First-principles data

hexagonal TcBe$_{2}$ (P6$_{3}$/mmc) | r2SCAN meta-GGA | incompressibility 224 GPa
EuPd2Bi2 (P4/nmm) | r2SCAN meta-GGA | mean atomic volume 25.1 Å³/atom
rhombohedral Yb$_{3}$LuMg$_{3}$Al (R$\bar{3}$m) | r2SCAN meta-GGA | theoretical band-gap energy 0.00 eV
monoclinic MgCoAl$_{2}$ (P2$_{1}$/c) | r2SCAN+rVV10 | D$_{calc}$ 3.85 g/cm³ | energy relative to competing phases 68 meV per atom | cohesive energy E$_{c}$ 3.83 eV/atom | DOS at E$_{F}$ 0.22 per eV per atom
monoclinic Cs$_{2}$CoO$_{2}$ (C2/c) | r2SCAN meta-GGA | formation enthalpy -1.25 eV/atom
Heusler Au$_{2}$TiIn | DFT (PBE) | incompressibility 124 GPa
alpha-RuP4 (P21/c), no spin | r2SCAN meta-GGA | theoretical band-gap energy 0.95 eV; vs experiment: RuP4 (r, CdP4 type, P21/c): band gap = 0.38 eV (powder, 300 to 500 K, thermal gap, twice the resistivity activation energy, resistivity vs temperature)
cubic PdCuBe$_{2}$ (Fm$\bar{3}$m) | r2SCAN meta-GGA | formation enthalpy -0.32 eV/atom
Zn$_{3}$KCs$_{2}$As$_{3}$ (P$\bar{6}$2m, no. 189) | r2SCAN+rVV10 | magnetization M 0.00 μB per atom
MgAu2O4 (P-42c) | r2SCAN meta-GGA | formation enthalpy -0.82 eV/atom
hexagonal BeSe (beryllium selenide) (P6$_{3}$/mmc) | r2SCAN meta-GGA | mean atomic volume 14.8 Å³/atom
garnet-type Ca$_{3}$In$_{2}$Si$_{3}$O$_{12}$ | r2SCAN meta-GGA | mean atomic volume 11.7 Å³/atom; vs experiment: volume = 11.74 Å³/atom (diffraction)
cubic YPtSi (P2$_{1}$3) | r2SCAN meta-GGA | formation enthalpy -1.23 eV/atom
zircon-type yttrium arsenate (I4$_{1}$/amd) | r2SCAN+rVV10 | mean atomic volume 13.0 Å³/atom; vs experiment: volume = 12.40 Å³/atom (diffraction)
orthorhombic Na$_{2}$MgF$_{4}$ (Pbam) | r2SCAN meta-GGA | mean atomic volume 11.7 Å³/atom
rhombohedral Tl$_{4}$PbO$_{3}$ (R3m) | r2SCAN meta-GGA | mean atomic volume 23.0 Å³/atom
LiMn2F6 (Pc) | PBE+U | magnetization M 1.00 μB per atom
K2RuSbO6 (R-3) | HSE06 hybrid DFT | maximum atomic magnetic moment μ$_{max}$ 1.54 Bohr magnetons | saturation magnetization 0.00 T
cubic Sc$_{4}$O (Pm$\bar{3}$m) | DFT (PBE) | mean atomic volume 18.9 Å³/atom
KNiSb (Pnma) | r2SCAN meta-GGA | D$_{calc}$ 4.30 g/cm³ | energy relative to competing phases 86 meV per atom | cohesive energy E$_{c}$ 2.99 eV/atom | DOS at E$_{F}$ 0.63 per eV per atom
cesium magnesium bromide (CsMgBr₃) (P6₃/mmc, No. 194) | HSEsol | theoretical smallest valence-to-conduction band separation at the same k-point 5.33 eV | D$_{calc}$ 4.09 g/cm³ | energy relative to competing phases -30 meV per atom
monoclinic FeGeO$_{3}$(OH) (Pm) | r2SCAN+U | magnetization M 0.00 μB per atom
monoclinic W$_{2}$O$_{4}$NCl (Pm) | HSE06 hybrid DFT | theoretical smallest valence-to-conduction band separation at the same k-point 2.51 eV
RuCrLa$_{2}$O$_{6}$ (P2$_{1}$/c, no. 14) | r2SCAN meta-GGA | formation enthalpy -2.78 eV/atom